Compound  Symmetry  Case  Theory  Remark  Result  measured
NiFe<sub>2</sub>Mn  P4/mmm  -  PBEsol+DMFT  -  largest screened d-shell local moment in the paramagnetic phase 1.096 μ_B; largest instantaneous d-electron local moment 2.175 μ_B; effective mass enhancement 2.317  -
InMo<sub>3</sub>O<sub>9</sub>  P6mm  +1.2% strain applied along the [0001] axis  DFT-HSE06  -  largest atomic spin magnetic moment 0.358 μ_B  -
CuAuBa<sub>2</sub>As<sub>2</sub>  P-6m2  -  DFT-PBEsol  -  electronic DOS in a window of about ±0.2 eV centered on the Fermi energy 0.137 states/eV per atom  -
ScAuSnS4  Imma  -  r²SCAN+D3(BJ)-ATM  -  mean atomic volume 21.7 A^3/atom  -
SrPd4O8  R-3m  +3% biaxial strain in the (0001) plane  BEEF-vdW  doubtful: the average over energy may be far from the value at the Fermi level itself, and can even change the other way  electronic DOS in a window of about ±0.4 eV centered on the Fermi energy 0.758 states/eV per atom  -
Co<sub>2</sub>Ni  Fd-3m  -  PBEsol+SOC  -  electronic DOS in a window of about ±0.2 eV centered on the Fermi energy 1.422 states/eV per atom; largest atomic spin magnetic moment 1.710 μ_B; maximum absolute local orbital moment 0.066 μ_B  -
BaIn2O4  R-3m  on the lattice of BaBi2O4  rev-vdW-DF2  -  effective mass of electrons 0.32 m₀  -
MgSrPF  P4/nmm  -  GLLB-SC  -  theoretical smallest valence-to-conduction band gap at the same k-point 3.534 eV  -
plutonium(III) oxysulfide  P-3m1  +2.4% strain applied along the [0001] axis  DFT-HSE06  -  theoretical E<sub>gap</sub> 0.76 eV  -
CuMo  Pmma  -  optB88-vdW  -  electronic DOS in a window of about ±0.2 eV centered on the Fermi energy 0.732 states/eV per atom; average electron speed at the Fermi level 3.858 10⁵ m/s  -
ScNbO4  P-4m2  -  DD-RSH-CAM  -  theoretical E<sub>gap</sub> 3.99 eV  ScNbO4 (P2/c): optical gap 4.8 eV (from a fit with excitons, not a Tauc plot, at room temperature, by diffuse reflectance, on a powder)
ordered Mg<sub>0.5</sub>Cd<sub>0.5</sub>Cl  R-3m  -  RPA@r²SCAN  doubtful: it includes the strain energy of another functional's geometry  formation energy per atom -1.45 eV per atom  -
Zr<sub>2</sub>HfGe<sub>2</sub>  P3m1  -  MS1  doubtful: it includes the strain energy of another functional's geometry  formation energy per atom -0.27 eV per atom  -
Cs2Rb2AuBr2Cl  P2/m  -  DFT-HSE06  -  theoretical E<sub>gap</sub> 3.92 eV  -
ZnSc<sub>2</sub>GdN  P4/mmm  under an applied pressure of 2.5 GPa  DFT-PBEsol  -  electronic DOS in a window of about ±0.2 eV centered on the Fermi energy 0.772 states/eV per atom; spin polarisation in the vicinity of the Fermi level -23.42 %; largest atomic spin magnetic moment 6.936 μ_B  -
AgCuPd<sub>8</sub>  P4/m  -  DFT-HSE06  -  electronic DOS in a window of about ±0.2 eV centered on the Fermi energy 0.900 states/eV per atom  -